DFT results

r²SCAN predicts that Ca₂AgAl₄Si₃ (space group P4̄m2) has a silver 4d occupation number per atom of 9.7, a centroid of the occupied Ag 4d PDOS (E_F = 0) of -6.13 eV, an aluminum 3p occupation number per atom of 2.3, a centroid of the occupied Al 3p PDOS (E_F = 0) of -4.40 eV, a silicon 3p occupation number per atom of 3.2 and a centroid of the occupied Si 3p PDOS (E_F = 0) of -4.03 eV.

r²SCAN gives BaIrAuGa2 (space group P4/mmm) a formation energy per atom of -0.58 eV atom⁻¹.

r²SCAN gives YSc₂Hf (space group R3m) a magnitude of the spin contribution to the yttrium magnetic moment in the presence of SOC of 0.25 Bohr magnetons.

r²SCAN gives Sc2NiCuGa4 (space group Amm2) a bulk modulus B_0 of 114 GPa.

r²SCAN predicts that Pt₁₂Si₅ (space group I4/m) has a R(450 nm) of 47 %, a R(550 nm) of 53 %, a R(633 nm) of 56 % and a R(650 nm) of 56 %.

r2SCAN shifted to the HSE06 gap gives Ca₂MnP₂ (space group Ibam) a computed absorption edge offset above E_g of 0.30 eV, an absorption threshold for vertical transitions at α = 10 μm⁻¹ of 2.42 eV, an α_direct at λ = 589 nm of 0.030 per μm and a η_max of an ideal 0.5 μm thick solar cell (direct transitions only) of 15.2 %.

r²SCAN gives CaAg2Au10 (space group Fmmm) an unscreened Drude plasma frequency ħω_p of 5.30 eV, a lowest of the three principal unscreened plasma energies of 4.89 eV, a plasmonic quality factor −ε_1/ε_2 at 633 nm of 1.5, a solar absorptance of an opaque sample of 27 %, a light transmittance τ_v of a 10 nm layer of 45 % and a width of the hyperbolic frequency range of 0.00 eV.

r2SCAN+rVV10 predicts that C₃H₃InO₆ (space group P6₃) has a volume of 11.7 A^3/atom. Experimentally, it has a volume of 12.11 Å³/atom (298 K, diffraction).

r²SCAN predicts that LaMg₂GeN (space group Cmcm) has a shortest Mg–N distance of 2.03 angstrom, a shortest Mg–Ge distance of 2.65 angstrom and a shortest La–N distance of 2.80 angstrom.

r2SCAN+rVV10 predicts that Ra₂Ca₂Sb₂O (space group I4/mmm) has an E above hull of 0.0 meV atom⁻¹, a cohesion energy of 4.14 eV atom⁻¹, a mass per unit volume of 5.96 g/cm3 and a spin-orbit-corrected formation energy per atom of -1.829 eV atom⁻¹.

r²SCAN predicts that Y₄Pt₃Cu (space group Pmm2) has a second-order elastic constant C44 of 43.3 GPa, a second-order elastic constant C55 of 26.7 GPa and a second-order elastic constant C66 of 38.1 GPa.

r2SCAN+rVV10 predicts that La2YTe3 (space group Immm) has a tellurium 5p occupation number per atom of 4.4 and a centroid of the occupied Te 5p PDOS (E_F = 0) of -4.21 eV.